Simulation summary

Q: What does r2SCAN meta-GGA give for vanadium-site molybdenum (next to 8 V) in V-Co compound V7Co [Im-3m] (1 in 28)?
A: The unit cell dimension a is 5.888 Å, the doped-site bond distance d_avg, averaged over the 8 nearest neighbours is 2.561 Å and the volume change per atom is 0.586 %.

Task: estimate the r2SCAN meta-GGA result for the (110) facet of TaNbGe4 (tantalum niobium germanide) [C2/m] (9.4 Å film).
Answer: average nearest-neighbour interatomic distance 2.682 Å, height difference between the highest and lowest nuclei in the film 8.148 Å and minimum nearest-neighbour distance 2.613 Å

Q: What does HSEsol give for a Zr4CN3(110) slab [P4/mmm] (9.2 Å film)?
A: The electronic DOS in a window of about ±0.2 eV centered on the Fermi energy is 0.213 states/eV per atom.

Q: What does DFT (PBEsol) give for neutral antisite iodine on the lead sublattice (site 2 of 3) in Pb3TeO4I2 [C2] (30-atom cell, from the pure elements)?
A: The formation energy E_f is 3.5 eV.

Task: estimate the PET-MAD-S 1.6+D3(BJ) (machine-learned potential) result for Zr2SSe3 [Pmn21].
Answer: G_Hill 20.53 GPa, E_VRH 51.71 GPa and ν (Hill average) 0.259

Task: estimate the HSE06 hybrid DFT result for the V-W-Ru compound V5W4Ru [P4/mmm].
Answer: calculated energy band gap 0.0 eV

Task: estimate the DFT-LDA result for the (10-11) facet of Ti-Ni compound Ti6Ni7 [R-3m] (12.1 Å film).
Answer: E_vac − E_F 4.2 eV

Q: What does r2SCAN+D3(BJ)-ATM give for Sr3Ca5LuAs6 (strontium calcium lutetium arsenide) [C2/m] (far pair)?
A: The E(pair) − E(isolated defects) is -0.048 eV.

Task: estimate the DFT (PBEsol) result for Ti3MoC3N [R3m].
Answer: electronic DOS in a window of about ±0.4 eV centered on the Fermi energy 0.358 states/eV per atom

Task: estimate the PBEsol+SOC result for the Ti-V-Mn compound TiV2Mn [Immm].
Answer: electronic DOS in a window of about ±0.2 eV centered on the Fermi energy 1.036 states/eV per atom

Experiment gives PaO2 (Fm-3m) a volume of 14.00 Å³/atom (diffraction).
Task: estimate the SevenNet-l3i5 (machine-learned potential) result for PaO2 [Fm-3m].
Answer: cell volume per atom 14 Å³/atom

Task: estimate the PET-OMAD-S (machine-learned potential) result for Y3BiTe2 (yttrium bismuth telluride) [C2/m].
Answer: bulk elastic modulus 61 GPa

Q: What does DFT-LDA give for a sheet of 1T-chromium ditelluride (3 layers)?
A: The magnetic moment per atom is 0.8 Bohr magnetons per atom.

Q: What does optB88-vdW give for arsenic-site tellurium (site 1 of 2) in Al7P5As2 [R3m] (1 in 8) (remark: doubtful: it includes the strain energy of another functional's geometry)?
A: The substitution energy is 1.3 eV.

Task: estimate the DFT (PBEsol) result for the (110) surface of Ti4AuIn3 [P4/mmm] (10.4 Å film).
Answer: γ_surf 1.5 J/m2

Q: What does HSE06 hybrid DFT give for CdZn2HgSTe3 [Amm2]?
A: The calculated energy band gap is 0.9 eV.

Task: estimate the DFT (PBEsol) result for the (110) surface of BaCaAu2 [Fm-3m] (10.7 Å film).
Answer: γ_surf 0.4 J/m2

Task: estimate the DFT (PBEsol) result for a neutral vacancy on the tantalum sublattice in Ta-Nb-W-Ru compound Ta2NbWRu2 [Cmmm] (24-atom cell, from the pure elements).
Answer: formation energy E_f 2.7 eV

Task: estimate the r2SCAN meta-GGA result for a neutral native carbon interstitial in Sn5Ge6C [Cm] (36-atom cell).
Answer: electronic DOS in a window of about ±0.4 eV centered on the Fermi energy 0.093 states/eV per atom

Task: estimate the r2SCAN meta-GGA result for Ge substituting for Si (site 2 of 3) in YFe6Si6 [P6/mmm] (1 in 18).
Answer: substitution energy 0.4 eV

Q: What does r2SCAN meta-GGA give for selenium-site tellurium (site 3 of 3) in NbMo3S2Se6 [P-6m2] (1 in 18) (remark: doubtful: it includes the strain energy of another functional's geometry)?
A: The substitution energy is 0.8 eV.

Q: What does AM05 give for a neutral vacancy on the sulfur sublattice (next to 3 Cr) in TaCr3S8 (tantalum chromium sulfide) [R-3m] (24-atom cell)?
A: The electronic DOS in a window of about ±0.4 eV centered on the Fermi energy is 0.436 states/eV per atom, the DOS spin polarization near E_F is 77.76 %, the total spin magnetic moment of the cell is 15.97 μB and the largest on-site spin moment is 2.855 μB.

Q: What does rVV10 give for a sheet of CdI2 [R-3m] (3 layers)?
A: The m_h* (harmonic average over directions) is 0.603 m_0.

Task: estimate the r2SCAN meta-GGA result for Zr2NbTi3Ge2Si [Amm2].
Answer: electronic DOS in a window of about ±0.4 eV centered on the Fermi energy 0.436 states/eV per atom and mixing energy relative to Zr3Ti3Ge2Si and Nb3Ti3Ge2Si in the P-62m structure -9.240 meV/atom